Computed values

Cr₂Si₄O₁₁ (space group P1, triclinic) was studied in r2SCAN+U, where its total magnetic moment per atom equals 0.00 μB/atom. Within r2SCAN+U, SrLaCoFeO6 (space group F-43m) is found to have a calculated density of 6.40 g/cm^3 and an energy above the convex hull of competing phases of 7 meV per atom. Within DFT (r2SCAN), Sc₄ZrTl₃ (space group I4/mcm, tetragonal) is found to have a compression modulus of 78 GPa. LiBPO₄F (space group Cc, monoclinic) was studied in hybrid DFT (HSE06), where its computed smallest direct band-gap energy Eg,dir equals 8.37 eV. Mn₂Fe₃Co (space group P4mm, tetragonal) was studied in DFT (r2SCAN), where its calculated density equals 7.65 g/cm^3, its atomisation energy per atom equals 4.24 eV per atom and its DOS at EF equals 0.57 per eV per atom. Within DFT (r2SCAN), NaTmPt₄ (space group F4̄3m, cubic) is found to have a ΔHf of -0.90 eV per atom. CsMnF₂ (space group P4/mmm, tetragonal) was studied in r2SCAN+U, where its largest local moment equals 4.37 μ_B, its magnetisation μ0M equals 0.00 T and its magnetic energy difference ΔE = E_other − EFM (lowest-energy other order) equals -43.1 meV per magnetic atom. GdAgGe (space group P6̄2m, hexagonal) was studied in DFT (r2SCAN), where its average volume per atom equals 21.1 Å³ per atom. When GdAgGe (P-62m) is measured, the volume is 20.92 Å³/atom (diffraction). Within DFT (r2SCAN), Ra₃AgO₄ (space group Pmmm, orthorhombic) is found to have a total magnetic moment per atom of 0.00 μB/atom. Within DFT (r2SCAN), LiNiZn₂ (space group Fm3̄m, cubic) is found to have an average volume per atom of 12.2 Å³ per atom. La3YN4 (space group R-3m) was studied in DFT (r2SCAN), where its average volume per atom equals 17.6 Å³ per atom. NaCaBi (space group Pnma, orthorhombic) was studied in r2SCAN+rVV10, where its calculated density equals 5.01 g/cm^3, its energy above the convex hull of competing phases equals -35 meV per atom and its atomisation energy per atom equals 2.81 eV per atom. CaMn(CO₃)₂ (space group P2₁/c, monoclinic) was studied in r2SCAN+U, where its ΔHf equals -2.17 eV per atom. Within hybrid DFT (HSE06), BaLaFeO₄ (space group I4mm, tetragonal) is found to have a ΔHf of -2.69 eV per atom. SrCrF6 (space group R-3) was studied in DFT (r2SCAN), where its calculated density equals 4.27 g/cm^3, its energy above the convex hull of competing phases equals -63 meV per atom and its atomisation energy per atom equals 4.68 eV per atom. RaSrHf₂O₆ (space group P4₂/mcm, tetragonal) was studied in hybrid DFT (HSE06), where its computed smallest direct band-gap energy Eg,dir equals 5.31 eV. Gd₃Ni₂ (space group R3̄, rhombohedral) was studied in DFT (r2SCAN) (remark: the magnetic order is undecided), where its total magnetic moment per atom equals 4.63 μB/atom. When Gd3Ni2 (C2/m) is measured, the net moment is 4.2 μB/atom (at 5 K, by magnetisation, on a polycrystal). SnBiAsTe (space group R3̄m, rhombohedral) was studied in r2SCAN+rVV10, where its calculated density equals 7.62 g/cm^3, its energy above the convex hull of competing phases equals 34 meV per atom, its atomisation energy per atom equals 3.02 eV per atom and its DOS at EF equals 0.05 per eV per atom. Within DFT (r2SCAN), BaCoS₂ (space group Pmmn, orthorhombic) is found to have a total magnetic moment per atom of 0.00 μB/atom. Within DFT (r2SCAN), FeB2 (space group P6/mmm) is found to have a calculated density of 5.28 g/cm^3, an energy above the convex hull of competing phases of 161 meV per atom, an atomisation energy per atom of 5.70 eV per atom and a DOS at EF of 0.35 per eV per atom. Y2Ni2In (space group P4/mbm) was studied in DFT (r2SCAN), where its ΔHf equals -0.50 eV per atom. Ba₂CuWO₆ (space group C2/c, monoclinic) was studied in DFT (r2SCAN), where its calculated density equals 7.66 g/cm^3, its energy above the convex hull of competing phases equals 19 meV per atom and its atomisation energy per atom equals 5.79 eV per atom. CsGaH₄ (space group Pnma, orthorhombic) was studied in DFT (r2SCAN), where its ΔHf equals -0.28 eV per atom. weissbergite (thallium antimony disulfide) was studied in DFT (r2SCAN), where its calculated density equals 5.81 g/cm^3, its energy above the convex hull of competing phases equals 17 meV per atom and its atomisation energy per atom equals 3.04 eV per atom. Measurements on it find a density of 5.79 g/cm³ (weissbergite). Within DFT (r2SCAN), zircon-type yttrium orthoarsenate (space group I4₁/amd, tetragonal) is found to have an average volume per atom of 13.1 Å³ per atom. As measured, it has a volume of 12.40 Å³/atom (diffraction). ordered Ba₀.₅Ca₀.₅TcO₃ (space group P6̄2c, hexagonal) was studied in DFT (r2SCAN), where its calculated density equals 5.94 g/cm^3, its energy above the convex hull of competing phases equals 112 meV per atom and its atomisation energy per atom equals 5.68 eV per atom. Within DFT (r2SCAN), aluminium monoxycarbide (Al₂CO) (space group P6̄m2, hexagonal) is found to have a ΔHf of -1.36 eV per atom. Within DFT (r2SCAN), MgPt₂O₄ (space group I4₁/a, tetragonal) (spin-paired calculation) is found to have a calculated density of 9.92 g/cm^3, an atomisation energy per atom of 4.71 eV per atom and a DOS at EF of 0.46 per eV per atom. CoScTe (space group F-43m) was studied in hybrid DFT (HSE06), where its computed smallest direct band-gap energy Eg,dir equals 1.74 eV. SrCaBeZnSi2 (space group P21/m) (no spin) was studied in DFT (r2SCAN), where its elastic shear modulus equals 49 GPa and its E equals 116 GPa. manganese(III) orthophosphate (MnPO₄) (space group C2/c, monoclinic) was studied in r2SCAN+rVV10, where its average volume per atom equals 10.8 Å³ per atom. RbMn₂P₂H (space group Cmcm, orthorhombic) was studied in DFT (r2SCAN), where its calculated density equals 3.68 g/cm^3 and its atomisation energy per atom equals 3.31 eV per atom.